Computed values

IrNi2 (I4/mmm), (001) surface, 10.3 Å film by HSE06 → calculated band gap 0.0 eV
AgCu$_{4}$ (P4/nmm) by PBEsol → calculated band gap 0.0 eV
Au$_{2}$InSn, film with its surfaces parallel to the (100) planes, t$_{film}$ ≈ 8 Å, surface ∥ parent {11-20}_hex by HSE06 → calculated band gap 0.0 eV
LaIr2GeP (P4/nmm), (100) surface, 4.1 Å film by HISS+SOC → calculated band gap 0.0 eV
TaWS2Se2 (Cm) by r2SCAN+SOC → calculated band gap 0.0 eV
Ti$_{5}$PtZn$_{2}$ (I4/mmm), (100) face, d$_{slab}$ = 9.5 Å by HSE06 → calculated band gap 0.0 eV
SrMg$_{2}$Rh (R3m), (11-20) face, d$_{slab}$ = 11.5 Å by HISS → calculated band gap 0.0 eV
ScNiAl (P-62m), (10-10) face, d$_{slab}$ = 17.7 Å by OFR2 → calculated band gap 0.0 eV
Pb$_{3}$S$_{2}$Se (P2$_{1}$/m), (010) face, d$_{slab}$ = 9.0 Å by r2SCAN (remark: doubtful: the cells may differ in a second way, such as a distortion that only some of them made, so their differences needn't come from the stated change) → calculated band gap 1.2 eV
In2BP2As (Cm) by HSE12s → calculated band gap 0.7 eV
MnVSb$_{2}$O$_{8}$ (Cmmm), (100) face, d$_{slab}$ = 9.7 Å by r2SCAN+rVV10 → calculated band gap 0.0 eV
LaRhSi$_{2}$ (P2$_{1}$/m), (010) face, d$_{slab}$ = 8.2 Å by HSEsol+SOC → calculated band gap 0.0 eV [expt.: bulk LaRhSi2 (oC16 (CeNiSi2 type), Cmcm): band gap 0 eV (a metal, no gap)]
Y$_{2}$AuSi$_{2}$ (P4/mbm), (100) face, d$_{slab}$ = 6.8 Å by HSE06 → calculated band gap 0.0 eV
KLiS (P4/nmm), (100) face, d$_{slab}$ = 12.8 Å by HISS → calculated band gap 3.7 eV
MgHgGe$_{2}$As$_{4}$ (C2) by GAM → calculated band gap 0.0 eV
TaMo$_{6}$ (R-3) by HSE12 → calculated band gap 0.0 eV
CdCN$_{2}$ (I-42d) by WC → calculated band gap 2.7 eV
BaIr$_{2}$Sn$_{2}$ (Fddd), (010) face, d$_{slab}$ = 8.6 Å by HSE06 → calculated band gap 0.0 eV
NbW$_{8}$ (I4/mmm), (100) face, d$_{slab}$ = 9.5 Å by HSE06 → calculated band gap 0.0 eV
AuSn$_{2}$Sb (R-3m), (10-10) face, d$_{slab}$ = 6.1 Å by PBEsol → calculated band gap 0.0 eV
Hf$_{2}$NiGeSi (C2/m) by HISS → calculated band gap 0.0 eV
A15 Cr$_{3}$Si by r2SCAN+rVV10 → calculated band gap 0.0 eV [expt.: band gap 0 eV (A15, metallic, no gap)]
HgInPSe (R3m), (11-20) face, d$_{slab}$ = 12.6 Å by BEEF-vdW → calculated band gap 0.7 eV
VHf3NbC5, (010) film, about 9 Å thick (on the ordered crystal's own axes), with Ti for the outermost Nb by HSE06 → calculated band gap 0.0 eV
CaCu2Al3 (P6/mmm) by LDA → calculated band gap 0.0 eV
LiSi$_{2}$As$_{3}$ (Imm2) by r2SCAN+D3(BJ) → calculated band gap 0.4 eV
NiAgCu$_{4}$ (P-3m1) by HISS → calculated band gap 0.0 eV
U$_{2}$Ni$_{2}$Sn (P4/mbm) by PBEsol+SOC → calculated band gap 0.0 eV [expt.: band gap 0 eV (a metal, no gap)]
YbOBr (P4/nmm) by sX-LDA (remark: 4f levels left out) → calculated band gap 5.3 eV
CsKC$_{2}$N$_{10}$O$_{4}$ (P1) by DD-RSH-CAM → calculated band gap 6.8 eV
Ge$_{2}$Si$_{3}$ (C2/c), (110) face, H-capped slab of thickness 14.0 Å by HSEsol → calculated band gap 1.5 eV
YIr$_{2}$B$_{2}$ (Fddd), (010) face, d$_{slab}$ = 6.9 Å by mTASK → calculated band gap 0.0 eV